Calculated properties

half-Heusler ZrIrSb | HSE06 | formation energy from the elements -1.22 eV per atom
Ti10Cd2PbB16 in P3m1 | r2SCAN | formation energy from the elements -0.91 eV per atom
SnGeO4 in Pbcn | r2SCAN | formation energy from the elements -1.84 eV per atom
Nb3Ru in Fm-3m | r2SCAN | formation energy from the elements -0.23 eV per atom
antiperovskite Fe₃PtN | r2SCAN | formation energy from the elements -0.22 eV per atom
NaTa₄Ni₂₀Cu₄Te₄ in P4/mmm | r²SCAN+rVV10 | formation energy from the elements -0.24 eV per atom
InBN₂ in I4̄2d | r2SCAN | formation energy from the elements -0.37 eV per atom
K5La4HO8 in P-1 | r2SCAN | formation energy from the elements -2.55 eV per atom
Al4Ge3Sb4SiO24 in Pmm2 | r²SCAN+rVV10 | formation energy from the elements -2.31 eV per atom
SrLaMg₂O₃F₃ in Pmc2₁ | HSE06 | formation energy from the elements -3.43 eV per atom
NaLi2Sc4W3Mo2Co2 in P4/mmm | PBEsol | formation energy from the elements -0.07 eV per atom
Cu₅Si₂S₇ in Cc | r2SCAN | formation energy from the elements -0.54 eV per atom
tetragonal LaBiOS₂ | r²SCAN+rVV10 | formation energy from the elements -1.99 eV per atom
PrC16Br2 in Imma | r²SCAN+rVV10 | formation energy from the elements -0.27 eV per atom
Fe₂CoNi₃ in P4/mmm | r2SCAN | formation energy from the elements -0.06 eV per atom
Mn₄Cr₆Si₂Te₁₅ in P31m | r²SCAN+rVV10 | formation energy from the elements -0.35 eV per atom
Lu₂TiTa₂Si₄ in Pnma | r2SCAN | formation energy from the elements -0.81 eV per atom
Mg3Zn5Pt4O16 in Cm | r2SCAN | formation energy from the elements -1.52 eV per atom
Na₂IrN in Immm | r2SCAN | formation energy from the elements -0.22 eV per atom
bazzite (Be₃Sc₂Si₆O₁₈) | PBEsol | formation energy from the elements -3.00 eV per atom
Li₂AgSbS₄ in I4̄2m | r2SCAN | formation energy from the elements -0.73 eV per atom
AgPH2S in P42/m | r²SCANh | formation energy from the elements -0.10 eV per atom
Co4AlGe3 in R3 | r2SCAN | formation energy from the elements -0.16 eV per atom
rock-salt ScS | r²SCAN+rVV10 | formation energy from the elements -2.15 eV per atom [experiment: formation enthalpy = -413 kJ/mol (powder, 298 K, mass-loss Knudsen effusion)]